Computed values

Formula  Space group  System  Theory  Remark  Volume [Å³ per atom]  experiment
ordered Nb0.5Ta0.5MoS4  P-6m2, no. 187  under 1 GPa pressure  r2SCAN+D3(BJ)  -  18  -
Ti3Co3Ge2Si  P-6  -  SevenNet-0 (machine-learned potential)  -  14  -
RuNiCuAl  P4mm  +2% uniaxial strain along [001]  WC  -  12  -
B1 yttrium arsenide  -  under 4.5 GPa pressure  DFT-PBE  -  23  YAs (Fm-3m) at ambient pressure: volume = 24.21 Å³/atom (diffraction)
bismuth oxyselenide (Bi2O2Se)  I4/mmm, no. 139  uniaxially strained by +3% along [001]  MACE-MPA-0+D3(BJ) (machine-learned potential)  -  19  unstrained Bi2O2Se (I4/mmm): volume = 18.49 Å³/atom (diffraction)
BaZrTe3  P63/mmc  -  PET-OMat-S (machine-learned potential)  -  35  -
K2PdCl6  Fm-3m  -  DFT-PBE  -  27  volume = 24.86 Å³/atom (diffraction)
barium (Ba)  Im-3m, no. 229  -  PBEsol+D3(BJ)  -  53  volume = 62.50 Å³/atom (5 K, diffraction)
antiperovskite La3AlC  -  (001) in-plane biaxial strain of +3%  PET-MAD-S 1.6 (machine-learned potential)  -  29  -
alpha-lithium nitride  -  (0001) in-plane biaxial strain of -0.5%  DFT-PBEsol  -  11  unstrained Li3N (P6/mmm): volume = 11.36 Å³/atom (diffraction)
ordered Cd0.5Hg0.5Te  P3m1, no. 156  under 4 GPa pressure  Stillinger-Weber (force field)  -  31  -
BAl3As4  Amm2  Pm order  GFN1-xTB (tight binding)  -  19  -
sodium indium tungstate (NaInW2O8)  I-4, no. 82  -  DFT (r2SCAN)  -  12  NaInW2O8 (P2/c): volume = 12.27 Å³/atom (diffraction)
Ba2TiZrO6  P4/mmm  -  DFT-PBEsol  -  14  -
Ni2H  R-3m  spins alternating (0001) planes  DFT-PBE  -  8  -
BaSrFeBiO6  F-43m, no. 216  -  CHGNet 0.3.0 (machine-learned potential)  -  14  -
Cd4SnS6  Cc  -  DFT-PBEsol  -  24  -
IrMn  P4/mmm, no. 123  uniaxially strained by +3% along [110]  DFT (LDA)  -  12  unstrained IrMn (P4/mmm): volume = 13.53 Å³/atom (diffraction)
elpasolite CLYC  Fm-3m, no. 225  under 1.5 GPa pressure  DFT (LDA)  -  25  Cs2LiYCl6 (Fm-3m) at ambient pressure: volume = 28.82 Å³/atom (diffraction)
YCrO3  R-3c  -1.5% biaxial strain in the (0001) plane  PET-OMat-S (machine-learned potential)  -  11  -
TaTiN2  P-6m2, no. 187  -  MACE-MPA-0 (machine-learned potential)  -  10  -
Sr3ZrHf2O9  P4/mmm, no. 123  -  SevenNet-0 (machine-learned potential)  -  14  -
MgSnAs2  R3m, no. 160  uniaxially strained by +1.5% along [11-20]  PET-MAD-S 1.6 (machine-learned potential)  -  28  -
Co3Pt2Pd  P4/mmm, no. 123  uniaxially strained by +1.6% along [110]  DFT-PBEsol  -  13  -
cubic barium zirconate  Pm-3m, no. 221  (110) in-plane biaxial strain of -0.8%  rigid-ion Morse (force field)  -  15  unstrained BaZrO3 (Pm-3m): volume = 14.73 Å³/atom (diffraction)
ordered In0.8Al0.2As0.4Sb0.6  R3m, no. 160  -  PET-MAD-S 1.6 (machine-learned potential)  -  31  -
cubic K2ReBr6  Fm-3m  -  DFT (r2SCAN)  not the ground state  32  volume = 31.65 Å³/atom (diffraction)
ordered Ge0.5Si2.5N4  Pm, no. 6  uniaxially strained by -0.75% along [001]  DFT-PBE  -  11  -
Cs2PtAuF6  Fm-3m  -  PW91  -  19  -
TiIr2PtSi4  Pm, no. 6  uniaxially strained by -1% along [010]  DFT-PBEsol  -  15  -
ordered Hf0.5Ti0.5O2  Pc, no. 7  -  DFT-PBE  -  11  -
CdSnSe2  P-6m2  at 3 GPa  rVV10  -  31  -